Q: What does DFT (PBEsol) give for Pt4AgTi3Cu2 [Pmmm]?
A: The volume is 14.5 Å³/atom.

Task: estimate the optB86b-vdW result for zirconium(IV) selenide [R$\bar{3}$m].
Answer: volume 26.0 Å³/atom

Q: What does PBE0-1/3 give for K$_{2}$MgCl$_{2}$I$_{2}$ [I4/mmm]?
A: The volume is 32.3 Å³/atom.

Task: estimate the r2SCAN meta-GGA result for intermetallic BaNi$_{3}$ [R$\bar{3}$m] (+1% [0001] uniaxial strain).
Answer: volume 19.4 Å³/atom

Experiment gives unstrained SnS (Pnma) a volume of 24.54 Å³/atom (diffraction).
Q: What does PET-OMat-S (machine-learned potential) give for α-stannous sulfide [Pnma] (biaxially strained by +2% in the (100) plane)?
A: The volume is 26.3 Å³/atom.

Task: estimate the HSE12s result for MnPtNi4 [Cmmm] (-1.5% uniaxial strain along [100]).
Answer: volume 13.5 Å³/atom

Task: estimate the HSE06 hybrid DFT result for cubic cesium hexabromohafnate.
Answer: volume 38.5 Å³/atom

Experiment gives IrSn (P63/mmc) at ambient pressure a volume of 19.05 Å³/atom (diffraction).
Q: What does DFT (PBEsol) give for NiAs-type IrSn (at a pressure of 6 GPa)?
A: The volume is 18.6 Å³/atom.

Q: What does PET-OMat-S (machine-learned potential) give for the yttrium scandium aluminum nitride YSc$_{2}$AlN$_{4}$ [R$\bar{3}$m]?
A: The volume is 11.5 Å³/atom.

Q: What does MACE-MPA-0 (machine-learned potential) give for the manganese zinc cobalt selenide MnZn$_{2}$CoSe$_{4}$ [P$\bar{4}$2m] (remark: doubtful: it relaxed to a cell whose proportions differ from the given one's by over 8%)?
A: The volume is 23.2 Å³/atom.

Q: What does DFT (PBEsol) give for TaTi$_{3}$CN$_{3}$ [P$\bar{6}$m2]?
A: The volume is 11.5 Å³/atom.

Q: What does DFT-LDA give for SrInB2O6 [R-3]?
A: The volume is 12.0 Å³/atom.

Task: estimate the DFT (PBEsol) result for Sr2AuAs [R-3m].
Answer: volume 30.9 Å³/atom

Task: estimate the r2SCAN meta-GGA result for BaRu$_{2}$GeP [I4mm].
Answer: volume 20.6 Å³/atom

Task: estimate the DFT (PBEsol) result for Mg$_{4}$S$_{3}$Te [R3m].
Answer: volume 24.9 Å³/atom

Q: What does HSE06 hybrid DFT give for Hg$_{2}$Mg$_{2}$Se$_{3}$Te [P$\bar{4}$m2] (biaxially strained by +0.8% in the (100) plane)?
A: The volume is 29.5 Å³/atom.

Task: estimate the r2SCAN meta-GGA result for the magnesium manganese phosphide MgMn$_{2}$P$_{2}$ [P$\bar{3}$m1] (remark: doubtful).
Answer: volume 15.8 Å³/atom

Task: estimate the mBEEF result for the barium tantalum oxide BaTaO$_{3}$ [Pm$\bar{3}$m].
Answer: volume 13.7 Å³/atom

Experiment gives LaAlO3 (Pm-3m) a volume of 11.11 Å³/atom (diffraction).
Task: estimate the r2SCAN meta-GGA result for lanthanum aluminium oxide [Imma].
Answer: volume 10.9 Å³/atom

Task: estimate the r2SCAN meta-GGA result for Be2Hg4TeSe5 [Cm].
Answer: volume 25.5 Å³/atom

Q: What does r2SCAN meta-GGA give for B3N2P [Imm2] (-1.5% biaxial strain in the (100) plane)?
A: The volume is 7.5 Å³/atom.

Task: estimate the TM result for A15 Mo3Al [Pm-3n].
Answer: volume 15.1 Å³/atom

Q: What does r2SCAN+D3(BJ)+SOC give for Ga$_{4}$NP$_{2}$Bi [Pmm2]?
A: The volume is 19.9 Å³/atom.

Task: estimate the MACE-MPA-0 (machine-learned potential) result for the copper silver germanide Cu$_{4}$Ag$_{4}$Ge [I4/mmm].
Answer: volume 15.3 Å³/atom